DFT results

When orthorhombic Ru2Rh2Co5 (Imm2, orthorhombic) is calculated with MS1 (remark: doubtful: it includes the strain energy of another functional's geometry), the E_form is 0.03 eV per atom.
We ran PET-OMAD-S (machine-learned potential) on Zn substituting for Sn (site 3 of 3) in MgLa2Pt3Sn4 (C222) (1 in 12) and found that its substitutional energy is 0.59 eV.
When As substituting for Sn in Pd2CuSn (P4/mmm) (1 in 8) is calculated with HISS, the density of states within about 0.4 eV of the Fermi energy is 0.370 states/eV per atom.
We ran HSE06+D3(BJ) on rhombohedral ScHCl (R-3m, rhombohedral) and found that its density of states within about 0.4 eV of the Fermi energy is 0.179 states/eV per atom.
When a (010)-oriented film of Nb5Ni (about 13 Å thick ({110} on the underlying cubic axes)) is calculated with PBEsol, the lattice parameter along the a axis is 3.275 Å, the lattice parameter b is 4.529 Å, the ⟨dNN⟩ is 2.671 Å and the out-of-plane distance between the outermost atoms is 11.01 Å.
When Cd substituting for In in La3Rh2In3 (P31m) (1 in 9) is calculated with HSE06, the density of states within about 0.4 eV of the Fermi energy is 0.575 states/eV per atom.
We ran HSE06 on an As_Se center (site 1 of 4) in rhombohedral Sc2GeSe4 (R3m, rhombohedral) (1 in 16) and found that its calculated largest energy gap near the Fermi level is 0.281 eV and its calculated occupied-unoccupied gap is 0.000 eV.
We ran PBEsol on tetragonal ZrTiNb2Ni4Si8 (I4mm, tetragonal) and found that its density of states within about 0.4 eV of the Fermi energy is 0.620 states/eV per atom and its energy of mixing ΔE_mix (reference states: TiNbNi2Si4 and ZrNbNi2Si4, both in space group P4mm) is 12.17 meV per atom.
When tetragonal PtNiGe (P4/nmm, tetragonal) is calculated with LDA, the density of states within about 0.4 eV of the Fermi energy is 0.239 states/eV per atom.
We ran PET-MAD-S 1.6+D3(BJ) (machine-learned potential) on a V_S^0 center (site 3 of 3) in trigonal Cd2Zn4S3Se3 (P3m1, trigonal) (48-atom cell, from the pure elements) and found that its defect formation energy is 4.12 eV.
We ran HSE06+D3(BJ) on an O_i^0 center in trigonal VW2TaS8 (P3m1, trigonal) (36-atom cell) and found that its density of states within about 0.4 eV of the Fermi energy is 0.096 states/eV per atom, its electron spin polarization in an energy window around EF is -12.46 %, its net spin magnetization integrated over the cell is 5.716 μ_B and its maximum site-projected spin moment is 1.175 μ_B.
When a V_Pt^0 center in tetragonal Fe5CoPt2 (I4/mmm, tetragonal) (32-atom cell) is calculated with r2SCAN, the density of states within about 0.4 eV of the Fermi energy is 0.779 states/eV per atom, the electron spin polarization in an energy window around EF is -66.27 %, the net spin magnetization integrated over the cell is 67.83 μ_B and the maximum site-projected spin moment is 2.993 μ_B.
We ran PBEsol on LaYAgCu (P4mm) and found that its cell volume per atom is 23.0 Å³/atom.
We ran PBEsol on a Zn_S^0 center (next to 3 Cr and 1 Zn) in tetragonal Cr4ZnGaS8 (I-4m2, tetragonal) (28-atom cell) and found that its density of states within about 0.4 eV of the Fermi energy is 0.369 states/eV per atom, its electron spin polarization in an energy window around EF is -30.90 %, its net spin magnetization integrated over the cell is 22.01 μ_B and its maximum site-projected spin moment is 2.619 μ_B.
We ran r2SCAN on a (1 0 1)-oriented tetragonal CoAg2Cu2 surface (I4/mmm, tetragonal) (8.1 Å film) and found that its vacuum work function is 4.33 eV.
We ran SG4 on triclinic MoCuAl10 (P-1, triclinic) and found that its density of states within about 0.4 eV of the Fermi energy is 0.496 states/eV per atom.
When the (11-20) surface of Nb4AuAlC2 (P-6m2) (4.7 Å film) is calculated with HSE06 (remark: doubtful: it includes the strain energy of another functional's geometry), the specific surface energy is 2.56 J m⁻².
When orthorhombic La3PSe2 (Immm, orthorhombic) is calculated with PBEsol (remark: without LO-TO splitting), the highest-frequency Γ mode without LO–TO splitting is 261 cm⁻¹.
We ran r2SCAN on a Ca_Mg center in cubic Ba2MgMoO6 (Fm-3m, cubic) (1 in 4) and found that its lattice parameter along the a axis is 8.180 Å, its mean dopant-site bond length (CN = 6) is 2.209 Å and its relative change in volume per atom is 3.186 %.
We ran HSE12s on a (1 1 0)-oriented cubic NbNi2Sn surface (Fm-3m, cubic) (13.0 Å film) (remark: doubtful: it includes the strain energy of another functional's geometry) and found that its specific surface energy is 1.86 J m⁻².
We ran LDA on a Ge_Al center in cubic Co2FeAl (Fm-3m, cubic) (1 in 8) (remark: doubtful) and found that its density of states within about 0.4 eV of the Fermi energy is 0.766 states/eV per atom and its electron spin polarization in an energy window around EF is -42.33 %.
When orthorhombic Ba2SnBi2 (Cmc2_1, orthorhombic) is calculated with PET-MAD-S 1.6 (machine-learned potential), the lowest zone-centre optic mode frequency (negative when imaginary) is 29.34 cm⁻¹.
When a V_Y^0 center (next to 2 As, 1 Ga and 3 Se) in monoclinic Y6GaAs2Se3 (C2/m, monoclinic) (36-atom cell, from the pure elements) is calculated with LDA (remark: doubtful: it includes the strain energy of another functional's geometry), the defect formation energy is 3.71 eV.
We ran r²SCAN+rVV10 on a V_In^0 center (site 3 of 3) in monoclinic In4GaAl3P8 (Cm, monoclinic) (32-atom cell) (remark: doubtful) and found that its net spin magnetization integrated over the cell is 1 μ_B.
We ran r2SCAN on a (1 0 0)-oriented orthorhombic FrAuSe surface (Cmcm, orthorhombic) (10.9 Å film) and found that its specific surface energy is 0.16 J m⁻².
When monoclinic RuBiAs (P2_1/c, monoclinic) is calculated with r2SCAN, the minimum interatomic distance is 2.387 Å.
When tetragonal Ca5Au4Ge (P4/mmm, tetragonal) is calculated with PET-OMAD-S (machine-learned potential), the E_form is -0.71 eV per atom.
We ran MACE-MPA-0 (machine-learned potential) on an In_Ti center (next to 10 Pd and 4 Ti) in tetragonal Ti3Pd5 (P4/mmm, tetragonal) (1 in 12) and found that its substitutional energy is 0.58 eV.
When cubic GeTe is calculated with vdW-DF3-opt2, the cell volume per atom is 26.7 Å³/atom. Experiment gives GeTe (Fm-3m) a volume of 27.27 Å³/atom (diffraction).
When a Bi_Nb center in hexagonal Nb2WMoSe8 (P-6m2, hexagonal) (1 in 6) is calculated with rev-vdW-DF2, the density of states within about 0.4 eV of the Fermi energy is 0.354 states/eV per atom.
When TiNiAl2 (P3m1) is calculated with PBEsol, the lowest zone-centre optic mode frequency (negative when imaginary) is 97.92 cm⁻¹.
We ran r²SCAN+rVV10 on orthorhombic ordered Hf0.5Ti0.5C (Pmmn, orthorhombic) and found that its density of states within about 0.2 eV of the Fermi energy is 0.127 states/eV per atom.